First-principles data

ordered Hf0.25Zr0.25Ti0.5N (space group I-4m2) by PBEsol → cell length a 4.395 angstrom, c-axis length 8.741 angstrom
Sc3AlN4 (space group Cmmm), C substituting for N (next to 2 Al and 4 Sc), 25% C by PBEsol → cell length a 6.259 angstrom, b-axis length 8.993 angstrom, c-axis length 3.090 angstrom, average of the 6 shortest interatomic distances from the doping site 2.237 angstrom, ΔV_atom/V_atom 3.205 %
Nb2N (niobium nitride) (space group P-3m1), vanadium dopant on a Nb site, substituted fraction x = 1/18 by PBE → cell length a 3.121 angstrom, c-axis length 4.840 angstrom, average of the 3 shortest interatomic distances from the doping site 2.075 angstrom, ΔV_atom/V_atom -1.100 %
ordered BaHf0.5Zr0.5O3 (space group P4/mmm), Sc_Hf, substituted fraction x = 1/4 by r2SCAN → cell length a 4.194 angstrom, c-axis length 8.385 angstrom, average of the 6 shortest interatomic distances from the doping site 2.118 angstrom, ΔV_atom/V_atom 0.174 %
Ge4Si3C (space group Pm), Sb_Ge (site 2 of 4), x_Sb = 25% by PBE → cell length a 6.869 angstrom, b-axis length 3.879 angstrom, c-axis length 6.578 angstrom, average of the 4 shortest interatomic distances from the doping site 2.635 angstrom, ΔV_atom/V_atom 6.253 %
Ni2Ge (space group P63/mmc), Cd substituting for Ge, 8.33% Cd by PBE → cell length a 4.053 angstrom, c-axis length 5.102 angstrom, average of the 11 shortest interatomic distances from the doping site 2.641 angstrom, ΔV_atom/V_atom 1.443 %
Mo6GaAs (molybdenum gallium arsenide) (space group Pm-3), In_As, substituted fraction x = 1/4 by PBE → cell length a 4.979 angstrom, average of the 12 shortest interatomic distances from the doping site 2.834 angstrom, ΔV_atom/V_atom 1.222 %
CoNiSi4 (space group R-3m) by PBEsol → cell length a 3.770 angstrom, c-axis length 18.50 angstrom
HfTi2Si3C6 (space group P31m), B_C (next to 3 Si and 1 Ti), x_B = 5.56% by r2SCAN → cell length a 5.720 angstrom, c-axis length 5.170 angstrom, average of the 4 shortest interatomic distances from the doping site 2.073 angstrom, ΔV_atom/V_atom 0.845 %
ordered Mg0.75Cd0.25 (space group P63/mmc) by PBE → cell length a 6.312 angstrom, c-axis length 5.066 angstrom, density ρ 3.521 g/cc, average nearest-neighbour interatomic distance 3.112 angstrom, minimum interatomic distance 3.112 angstrom; vs observed: a = 6.306, c = 5.08 Å (DO19)
Tl3AsSe3 (space group R3m) by r2SCAN → cell length a 10.17 angstrom, c-axis length 7.110 angstrom; vs observed: a = 9.87, c = 7.094 Å (single crystal, single-crystal X-ray diffraction)
ordered GeS0.75Se1.25 (space group C2) by PBE → cell length a 11.24 angstrom, b-axis length 5.926 angstrom, c-axis length 11.11 angstrom, density ρ 3.874 g/cc, average nearest-neighbour interatomic distance 2.320 angstrom, cell angle beta (conventional cell) 115.1 deg
ordered GaTe0.5Se0.5 (space group R3m), Sn_Ga (next to 1 Ga and 3 Se), substituted fraction x = 1/14 by PBE+D3(BJ) → cell length a 3.968 angstrom, c-axis length 24.32 angstrom, average of the 4 shortest interatomic distances from the doping site 2.710 angstrom, ΔV_atom/V_atom 1.312 %
RuNiAl4 (space group R-3m) by PBEsol → cell length a 4.030 angstrom, c-axis length 20.08 angstrom, density ρ 4.720 g/cc, average nearest-neighbour interatomic distance 2.462 angstrom, minimum interatomic distance 2.453 angstrom
Cu2GeSe3 (space group Cc) by r2SCAN → cell length a 6.784 angstrom, b-axis length 11.82 angstrom, c-axis length 6.827 angstrom; vs observed: a = 6.77, b = 11.862, c = 6.771 Å (single crystal, 293 K, single-crystal X-ray diffraction, on the paper's own axes)
ordered K1.5Li1.5P0.5As0.5 (space group R3m), S_As, substituted fraction x = 1/4 by PBEsol → cell length a 5.869 angstrom, c-axis length 21.52 angstrom, average of the 3 shortest interatomic distances from the doping site 2.327 angstrom, ΔV_atom/V_atom -0.336 %